First-principles data

GFN1-xTB (tight binding) run on Pb3SeTe2 (#12), Immm-ordered finished: average volume per atom = 28.7 Å³ per atom
PBE run on S4SnTi (#74), P = 3 GPa finished: average volume per atom = 21.2 Å³ per atom
r2SCAN+D3(BJ) run on In2GaAlN4 (Pm), +2% uniaxial strain along [001] finished: average volume per atom = 13.2 Å³ per atom
PBEsol run on AsNb2P3 (#8), uniaxially strained by -2.25% along [001] finished: average volume per atom = 16.0 Å³ per atom
EAM (force field) run on Co2Fe2Ni (#160) finished: average volume per atom = 11.3 Å³ per atom
r2SCAN+rVV10 run on TaTe2 (tantalum ditelluride) (#166) finished: average volume per atom = 27.8 Å³ per atom [observed: TaTe2 (C2/m): volume = 26.32 Å³/atom (diffraction)]
PBEsol run on LaNa2NdO4 (#119) finished: average volume per atom = 15.5 Å³ per atom
PBEsol run on Bi7Br3 (#12), P = 2 GPa finished: average volume per atom = 31.2 Å³ per atom
LDA run on MoSTe (#186) finished: average volume per atom = 20.1 Å³ per atom
PBEsol run on Al2FeLaO6 (#225) (remark: not the ground state) finished: average volume per atom = 10.1 Å³ per atom
PBEsol run on HfMnZn (#40) (remark: doubtful) finished: average volume per atom = 14.4 Å³ per atom
r²SCAN run on HfMoN2 (#164), (11-20)-plane biaxial strain: -0.8% finished: average volume per atom = 10.8 Å³ per atom
PBEsol run on MgZnAs2O7 (C2) finished: average volume per atom = 11.8 Å³ per atom
GFN1-xTB (tight binding) run on GeSi3 (#156), (0001)-plane biaxial strain: +2.4% finished: average volume per atom = 23.4 Å³ per atom
r²SCAN run on A15 Nb3Si, P = 6 GPa finished: average volume per atom = 16.0 Å³ per atom [observed: Nb3Si (Pm-3m) at ambient pressure: volume = 18.79 Å³/atom (diffraction)]
PBE run on Ge5N8Sn (#166) finished: average volume per atom = 11.2 Å³ per atom
PET-OMAD-S (machine-learned potential) run on CuPt-ordered GaInSb2 (#160) finished: average volume per atom = 31.6 Å³ per atom
PBE+D3(BJ) run on pyrite-type copper disulfide, relaxed from Pa-3 finished: average volume per atom = 15.7 Å³ per atom [observed: volume = 16.17 Å³/atom (diffraction)]
r²SCAN run on B2NP (#156) finished: average volume per atom = 8.8 Å³ per atom
GFN1-xTB (tight binding) run on h-boron nitride (#194), uniaxially strained by +1.5% along [1-100] finished: average volume per atom = 9.3 Å³ per atom [observed: unstrained BN (P63/mmc): volume = 9.04 Å³/atom (diffraction)]
PET-OMat-S (machine-learned potential) run on Al2LaO6Pb (#155) finished: average volume per atom = 11.2 Å³ per atom
PBE run on Cr2WMoN4 (P3m1) finished: average volume per atom = 9.2 Å³ per atom
LDA run on HfZrC2 (P4/mmm), -4.5% uniaxial strain along [100] finished: average volume per atom = 12.0 Å³ per atom
PBE run on stishovite (SiO2) (P42/mnm) finished: average volume per atom = 8.0 Å³ per atom [observed: volume = 7.79 Å³/atom (diffraction)]